Calculated properties

Experiment gives BaZnTe2O7 (Ama2) at ambient pressure a volume of 14.12 Å³/atom (296 K, diffraction). When BaZnTe2O7 (Ama2) (at 5 GPa) is calculated with GGA-PBEsol, the mean atomic volume is 13 A^3/atom.
When BaLa2Se3 (P-3m1) is calculated with optB88-vdW, the computed energy gap is 0.0 eV.
We ran PET-MAD-S 1.6 (machine-learned potential) on AlZnSn (P6_3mc) and found that its mean atomic volume is 21 A^3/atom.
We ran HSE on ScIr2Ga (Fm-3m) (-2% biaxial strain in the (110) plane) and found that its electronic density of states near the Fermi level (within about 0.2 eV) is 0.061 states/eV per atom, its strain energy per atom is 16.63 meV/atom and its average in-plane normal stress (+ tensile, − compressive) is -9.396 GPa.
When Nb5V (C2/m) is calculated with r²SCAN, the computed energy gap is 0.0 eV.
We ran HSE on TaNS (C2/m) and found that its mean S-site bond distance (CN = 2) is 2.530 Å.
Measurements on unstrained Mg3N2 (anti-bixbyite, Ia-3) find a band gap of 2.8 eV. We ran revPBE0 on Mg3N2 (P63/mmc) (+3% biaxial strain in the (0001) plane) and found that its computed minimum direct energy gap is 3.028 eV.
We ran GGA-PBEsol on Na2HfF6 (P-31m) and found that its single-crystal elastic constant C33 is 69.35 GPa, its single-crystal elastic constant C44 is 33.72 GPa, its ν (Hill average) is 0.272, its polycrystalline longitudinal elastic wave velocity vl is 4.065 km/s, its polycrystalline transverse sound velocity is 2.275 km/s and its Debye temperature ΘD from the average sound velocity is 312.9 K.
When Hf2ZnN (P6_3/mmc) (at 6 GPa) is calculated with PET-OMat-S (machine-learned potential), the mean atomic volume is 15 A^3/atom.
We ran HSE12s on CuCd2GaSe4 (I-4) and found that its effective mass of electrons is 0.12 m_0.
We ran r²SCAN on Ti4GaC2S (P-6m2) and found that its electronic density of states near the Fermi level (within about 0.2 eV) is 0.275 states/eV per atom.
We ran SevenNet-0 (machine-learned potential) on KZn2BO3Br2 (R32) and found that its bulk modulus B is 27 GPa.
When Rb2AsF5 (I4mm) (on the lattice of Cs2AsF5) is calculated with r²SCAN, the computed energy gap is 5.4 eV.
In the lab, VO2 (phase not stated) shows a band gap of 0.6 eV (approximate value). We ran r2SCAN+SOC on rutile vanadium(IV) oxide (P4_2/mnm) and found that its computed energy gap is 0.0 eV.
When B2Al3P2As3 (R3m) is calculated with PET-MAD-S 1.6 (machine-learned potential), the lowest q = 0 optical phonon frequency ν_opt (minus sign if imaginary) is 63.09 1/cm, the lattice thermal conductivity at 300 K, averaged over x, y and z is 30.98 W/m·K, the κL perpendicular to c at 300 K is 36.59 W/m·K and the κl,avg (300 K, no isotope scattering) is 31.15 W/m·K.
We ran GGA-PBEsol on NaIn2I3 (Immm) (-3% biaxial strain in the (010) plane) and found that its mean atomic volume is 36 A^3/atom.
When Ba4ZnCuO6 (C2/m) is calculated with PET-OMat-S (machine-learned potential), the mean atomic volume is 18 A^3/atom.
When TaNb5As2P4 (Imm2) (-2% biaxial strain in the (001) plane) is calculated with GGA-PBEsol, the mean atomic volume is 16 A^3/atom.
When AgSn (P2_1/m) is calculated with AM05 (remark: doubtful: it includes the strain energy of another functional's geometry), the ΔHf is 0.0 eV atom⁻¹.
When B2PAs (P-4m2) (at 12 GPa) is calculated with HSE, the computed minimum direct energy gap is 1.945 eV.
When Sn4S3Te (C2/m) is calculated with LDA, the mean atomic volume is 25 A^3/atom.
When TiNbTa4 (F-43m) is calculated with MS1, the mean atomic volume is 18 A^3/atom.
In experiments on unstrained ZnO (zincite, P63mc), the electron mobility is 200 cm²/(V s) (lattice mobility). When rock-salt ZnO (Fm-3m) (+1.5% uniaxial strain along [001]) is calculated with PBEsol on HSE06 bands + SOC, the μn (directional avg., T = 300 K) is 370.1 cm²/(V s), the electron mobility parallel to the applied stress at 300 K is 350.8 cm²/(V s) and the average μe perpendicular to the stress direction at T = 300 K is 379.7 cm²/(V s).
When Cu3PtGa4 (P4/mmm) (on the lattice of Ir3PtGa4) is calculated with HSE, the computed energy gap is 0.0 eV.
When K3Cu3P2 (R-3m) is calculated with PET-OMAD-S (machine-learned potential) (remark: without LO-TO splitting), the top zone-centre optical mode is 373 1/cm.
We ran GGA-PBEsol on TiAgAl2 (P4mm) (remark: without LO-TO splitting) and found that its top zone-centre optical mode is 313 1/cm.
We ran LDA on LiHfIrGe (F-43m) (remark: without LO-TO splitting) and found that its top zone-centre optical mode is 399 1/cm.
Experimentally, unstrained YVO4 (I41/amd) has a band gap of 3.8 eV. We ran HSE on YVO4 (I41/amd) (+1.5% shear strain between [001] and [100]) and found that its computed minimum direct energy gap is 4.587 eV, its strain energy per atom is 0.466 meV/atom and its shear component of the stress tensor is 0.752 GPa.
When LuNbN2 (P6_3/mmc) is calculated with GGA-PBEsol, the modulus of rigidity (Hill average) is 188.6 GPa, the Young's modulus (Voigt–Reuss–Hill average) is 457.4 GPa, the single-crystal elastic constant C11 is 502.5 GPa, the single-crystal elastic constant C12 is 148.3 GPa, the single-crystal elastic constant C13 is 136.8 GPa and the single-crystal elastic constant C33 is 542.3 GPa.
We ran GGA-PBEsol on Co4HfNbSi4 (Cmmm) and found that its electronic density of states near the Fermi level (within about 0.2 eV) is 0.473 states/eV per atom, its modulus of rigidity (Hill average) is 117.6 GPa, its Young's modulus (Voigt–Reuss–Hill average) is 298.2 GPa, its ν (Hill average) is 0.268, its polycrystalline longitudinal elastic wave velocity vl is 6.773 km/s and its polycrystalline transverse sound velocity is 3.814 km/s.
When Fe3Ni3Sb2As (P-6) is calculated with PBEsol+SOC (remark: not the ground state), the total magnetic moment per atom is 0.8 μB/atom.
We ran LDA on sodium tetrachloromercurate(II) (Na2HgCl4) (Cmmm) (remark: doubtful) and found that its hole effective mass mh* harmonically averaged over directions is 1.675 m_0.